{"compound": "Ta3TiC4", "space_group": "Cmmm", "method": "PBEsol", "volume per atom [Å3/atom]": 10.7}
{"compound": "Na3Bi2PS6", "space_group": "P-3m1, No. 164", "method": "PBE", "volume per atom [Å3/atom]": 22.6}
{"compound": "AgInCl4", "space_group": "C2/m", "method": "PBE+D3(BJ)", "volume per atom [Å3/atom]": 25.1}
{"compound": "GeHf3O8", "space_group": "Pmmm, No. 47", "method": "PW91", "volume per atom [Å3/atom]": 12.2}
{"compound": "SnCr2O4", "space_group": "Ama2, No. 40", "method": "PBE+U", "volume per atom [Å3/atom]": 16.8}
{"compound": "Hf3ZrO8", "space_group": "Pmm2, No. 25", "method": "LDA", "volume per atom [Å3/atom]": 10.6}
{"compound": "Cr", "space_group": "Im-3m", "method": "LDA", "volume per atom [Å3/atom]": 10.9, "experimental value": "volume = 11.99 Å³/atom (diffraction)"}
{"compound": "Pb3In2O5F2", "space_group": "I4/mmm, No. 139", "method": "PBEsol", "volume per atom [Å3/atom]": 15.6}
{"compound": "Mn3Ni6InGa2", "space_group": "P-3m1, No. 164", "system": "biaxial ε_∥ = -1.2%, (0001) plane", "method": "PBE", "volume per atom [Å3/atom]": 12.6}
{"compound": "orthorhombic iron(II) selenide", "space_group": "Cmme, No. 67", "method": "rVV10", "volume per atom [Å3/atom]": 19.4, "experimental value": "FeSe (P4/nmm): volume = 19.65 Å³/atom (293 K, diffraction)"}
{"compound": "Fe2Co3O5", "space_group": "C2/m, No. 12", "method": "PBE+U", "volume per atom [Å3/atom]": 10.2}
{"compound": "FeMoPSb", "space_group": "P3m1, No. 156", "method": "MACE-MPA-0 (machine-learned potential)", "volume per atom [Å3/atom]": 15.6}
{"compound": "2H-silver indium oxide", "space_group": "P6_3/mmc, No. 194", "system": "biaxial ε_∥ = -1%, (0001) plane", "method": "PET-OMAD-S+D3(BJ) (machine-learned potential)", "volume per atom [Å3/atom]": 14.1, "experimental value": "unstrained AgInO2 (R-3m): volume = 14.63 Å³/atom (diffraction)"}
{"compound": "Au", "space_group": "Im-3m", "method": "PBE", "volume per atom [Å3/atom]": 17.9, "experimental value": "Au (Fm-3m): volume = 16.96 Å³/atom (diffraction)"}
{"compound": "Al4P2AsSb", "space_group": "Pmm2, No. 25", "system": "at 8 gigapascals", "method": "GFN1-xTB (tight binding)", "volume per atom [Å3/atom]": 20.3}
{"compound": "GeAs2S2Te2", "space_group": "Imm2, No. 44", "system": "at 1 gigapascals", "method": "PBEsol", "volume per atom [Å3/atom]": 23.3}